Computed values

HfW2N3 (P2/m), P = 10 GPa; DFT-PBEsol; volume: 10.2 Å³ per atom
SrCaTi2O6 (P4/mmm); DFT-PBEsol; cell parameter a: 3.868 Å; unit-cell parameter c: 7.733 Å; D_calc: 4.583 g/cm3; mean nearest-neighbor separation: 2.087 Å
ordered PtSi0.25Ge0.75 (Pm), -3.6% (001) biaxial strain, out-of-plane dimension fixed; DFT-PBE; mean nearest-neighbor separation: 2.400 Å; shortest bond length from Si to its first coordination sphere: 2.342 Å; longest Si–neighbour distance in the first coordination sphere: 2.539 Å
Au2Cu (P-3m1), +1.5% biaxial strain in the (0001) plane, other dimensions held; EAM (force field); strain energy: 7.965 meV per atom; direction-averaged in-plane stress σip (positive for tension): 5.342 GPa
cubic strontium titanium oxide, +1.6% (001) biaxial strain, out-of-plane dimension fixed; DFT-PBE; lowest optical-branch frequency at the BZ center (negative for an imaginary mode): -212.3 cm-1; average ε∞: 6.430 [experiment: unstrained SrTiO3 (Pm-3m): electronic permittivity 6.1 (from refractive index squared)]
zirconium monocarbide (P63mc), (0001)-plane biaxial strain: -2%; DFT-PBEsol; effective mass of electrons: 0.35 m_e
SrPbRu2O6 (I-42m); DFT-PBEsol; cell parameter a: 5.495 Å; unit-cell parameter c: 7.940 Å; D_calc: 8.215 g/cm3; mean nearest-neighbor separation: 2.090 Å
La2Ir2I (P63/mmc); PET-OMat-S (machine-learned potential); elastic modulus C44: 16.14 GPa; νH: 0.325; isotropic aggregate VP: 3.136 km/s; vt (polycrystal): 1.598 km/s; θD from elastic constants: 172.5 K
HfSnS2Se2, atomically thin sheet, in-plane εxx = εyy = +0.8%; DFT-PBE; D(E) averaged from about 0.2 eV below to about 0.2 eV above EF: 0.111 states/eV per atom; strain energy: 0.994 meV per atom; average in-plane stress (tensile positive): 0.561 N/m
TiWO5 (Amm2), (100)-plane biaxial strain: -3%; PET-OMat-S (machine-learned potential); volume: 12.7 Å³ per atom
Sr2ScTaO6 (P4/mmm); DFT (LDA); volume: 12.8 Å³ per atom
rock-salt zirconium mononitride; DFT-r2SCAN; volume: 12.1 Å³ per atom [experiment: volume 11.99 Å³/atom (diffraction)]
rock-salt scandium monosulphide, (001)-plane biaxial strain: +2%; MACE-MPA-0 (machine-learned potential); strain energy: 11.14 meV per atom; direction-averaged in-plane stress σip (positive for tension): 4.675 GPa
Sn4SSeTe2 (C2/m); SevenNet-0 (machine-learned potential); compression modulus: 39 GPa
ZnLa2TiO6 (R-3); DFT-PBE; formation energy from the elements: -2.98 eV atom⁻¹
PbSnSeTe (P4/mmm), under uniaxial strain of -1% in the [110] direction; DFT-PBEsol; average transverse strain: 0.041 %
ordered Zn0.8Hg0.2S (I-4m2); Stillinger-Weber (force field); elastic modulus C44: 21.98 GPa; νH: 0.373; isotropic aggregate VP: 4.535 km/s; vt (polycrystal): 2.040 km/s; θD from elastic constants: 249.2 K
MnZn4S5 (P3m1); DFT-PBE; formation energy from the elements: -0.76 eV atom⁻¹
TaSbSe5 (I4mm); optB86b-vdW (remark: doubtful: it includes the strain energy of another functional's geometry); formation energy from the elements: 0.17 eV atom⁻¹
wurtzite Si0.5Ge0.5 (P63mc); DFT-PBEsol; volume: 21.2 Å³ per atom
LaGe2TaO8 (I-4m2); MACE-MPA-0 (machine-learned potential); volume: 13.0 Å³ per atom
HgCdSeTe (Pmm2); DFT-r2SCAN; lowest optical-branch frequency at the BZ center (negative for an imaginary mode): 19.44 cm-1
CsSrCl3 (P1), on the lattice of CsSrBr3; DFT-PBE; mean nearest-neighbor separation: 3.141 Å; mean Cl-site bond distance (CN = 2): 3.017 Å
ZrTa2Mo3C6 (P2/m), (001)-plane biaxial strain: +2.4%; DFT-PBEsol; volume: 11.1 Å³ per atom